Simulation summary

## trigonal CrTlLiF₆ in P-3, #147
PBE+U results
volume: 13.8 Å³/atom

## orthorhombic tin monoxide in Cmc2₁, #36, at 2 GPa
LDA results
remark: doubtful
mean electron mass: 0.21 m_e

## tetragonal SnPbCl₄ in P4/nmm, #129
rVV10 results
remark: doubtful
hole mass (harmonic mean over directions): 1.327 m_e

## BaCaZr2O6 in Amm2, on the lattice of BaSrZr2O6
PBE results
mean distance to the nearest neighbour: 2.166 Å
mean distance from the Ca site to its 12 nearest neighbours: 2.939 Å

## ZrCl4 in P2/c, -3% uniaxial strain along [100]
PBE+D3(BJ) results
lattice constant a: 6.136 Å
lattice constant b: 7.490 Å
lattice constant c: 6.180 Å
density: 2.832 g/cm³
mean distance to the nearest neighbour: 2.393 Å
shortest distance from Cl to its first shell of neighbours: 2.325 Å
observed: ZrCl4 (P2/c): a = 6.361, b = 7.407, c = 6.256 Å (X-ray diffraction, on the paper's own axes); unstrained ZrCl4 (monoclinic, P2/c): density = 2.8 g/cm³

## rhombohedral bismuth(III) oxide in R-3c, #167
LDA results
computed smallest direct gap: 2.347 eV
observed: Bi2O3 (β, tetragonal, P-421c): band gap = 2.58 eV

## B-tantala in C2/c, #15, at 2 GPa
r2SCAN+rVV10 results
mean electron mass: 1.77 m_e

## trigonal Sn₂SSe₃ in P3m1, #156, +2% biaxial strain in the (0001) plane
PET-OMat-S+D3(BJ) (machine-learned potential) results
volume: 24.8 Å³/atom